Computed values

| Compound | Symmetry | System | Method | Remark | Highest Γ-point phonon frequency [1/cm] | measured |
|---|---|---|---|---|---|---|
| C15 TiCo2 | - | +3.6% shear deformation between [001] and [110] | PET-MAD-S 1.6 (machine-learned potential) | without LO-TO splitting | 404 | - |
| Au2CuSn | Pm, #6 | - | DFT (PBEsol) | without LO-TO splitting | 197 | - |
| YPt2Cu | P4/mmm, #123 | - | PET-OMat-S (machine-learned potential) | without LO-TO splitting | 200 | - |
| RbBe2F5 | C2, #5 | - | r2SCAN meta-GGA | without LO-TO splitting | 970 | - |
| Cd3ZnS3Te | Pm, #6 | - | Stillinger-Weber (force field) | without LO-TO splitting | 427 | - |
| indium monosulfide | R-3m, #166 | -3% equibiaxial strain in (0001), other strain components zero | r2SCAN+D3(BJ) | without LO-TO splitting | 319 | unstrained InS (Pnnm): highest zone-centre phonon 317.6 cm⁻¹ (single crystal, 300 K, Raman scattering) |
| Zr2S | P-3m1, #164 | - | DFT (PBEsol) | without LO-TO splitting | 376 | - |
| Ca2BiNbO6 | R-3, #148 | - | DFT (PBEsol) | without LO-TO splitting | 720 | - |
| Ti3Mo2Si3C8 | P3m1, #156 | - | PET-OMAD-S (machine-learned potential) | without LO-TO splitting | 786 | - |
| Cu2ZrAs2 | P-3m1, #164 | - | SG4 | without LO-TO splitting | 248 | - |
| In2GaP2As | I-4m2, #119 | - | r2SCAN meta-GGA | without LO-TO splitting | 335 | - |
| PtN2O2 | R-3m, #166 | pressurized to 1 GPa | SevenNet-l3i5+D3(BJ) (machine-learned potential) | without LO-TO splitting | 2436 | - |
| Be2PN3 | Cmc21, #36 | ε_[001] = +0.75%, uniaxial | r2SCAN+D3(BJ)-ATM | without LO-TO splitting | 1030 | - |
| SrHgC2O6 | R-3, #148 | - | r2SCAN meta-GGA | without LO-TO splitting | 1383 | - |
| Ni2In3 | P-3m1, #164 | ε_[11-20] = +0.8%, uniaxial | r2SCAN meta-GGA | without LO-TO splitting | 210 | - |
| In3Al2P4As | Imm2 | - | r2SCAN meta-GGA | without LO-TO splitting | 426 | - |
| Ga4B2As3Sb3 | P3m1 | - | DFT (PBEsol) | doubtful: differences from other cells or methods may come from unequal k-meshes, smearings or other settings; without LO-TO splitting | 611 | - |
| Ti3Sn | Pm-3m, #221 | ε_[111] = +1%, uniaxial | DFT (PBEsol) | without LO-TO splitting | 249 | - |
| ilmenite-type magnesium metagermanate | - | ε_[0001] = -1%, uniaxial | r2SCAN+D3(BJ) | without LO-TO splitting | 727 | unstrained MgGeO3 (R-3): highest zone-centre phonon 719 cm⁻¹ (powder, 293 K, Raman spectroscopy) |
| Nb2CuCS2 | P3m1, #156 | - | r2SCAN meta-GGA | without LO-TO splitting | 614 | - |
| TaWMo4 | Cmmm, #65 | -3% (010) biaxial strain | DFT (PBEsol) | without LO-TO splitting | 297 | - |
| La2Fe2Al2C | C2/m, #12 | - | HSE06 hybrid DFT | without LO-TO splitting | 800 | - |
| ZrAu2 | I4/mmm, #139 | - | MACE-MPA-0 (machine-learned potential) | without LO-TO splitting | 163 | - |
| In4SbBi3 | P-43m | - | DFT (PBEsol) | without LO-TO splitting | 158 | - |
| Ba2TiOS3 | Immm, #71 | lattice parameters set to Ba2HfOS3 values | DFT (PBEsol) | doubtful: two programs disagree under PBEsol; without LO-TO splitting | 346 | - |
| PtCd3 | P4/mmm, #123 | - | PET-OMAD-S (machine-learned potential) | without LO-TO splitting | 154 | - |
| HgMg3O4 | P-4m2, #115 | - | optB88-vdW | without LO-TO splitting | 598 | - |
| SnGeSiO6 | P312, #149 | -4.5% (0001) biaxial strain | HSE06 hybrid DFT | without LO-TO splitting | 858 | - |
| Hf3Zr | Pmm2, #25 | - | PET-OMAD-S (machine-learned potential) | without LO-TO splitting | 141 | - |
| CsAuF6 | R-3 | - | r2SCAN+D3(BJ)-ATM | without LO-TO splitting | 624 | highest zone-centre phonon 640 cm⁻¹ (powder, infrared absorption) |
| InAl3Sb2P2 | P3m1, #156 | - | HSE06 hybrid DFT | without LO-TO splitting | 441 | - |
| Nb4TiMo | P-3m1, #164 | - | MACE-MPA-0 (machine-learned potential) | without LO-TO splitting | 227 | - |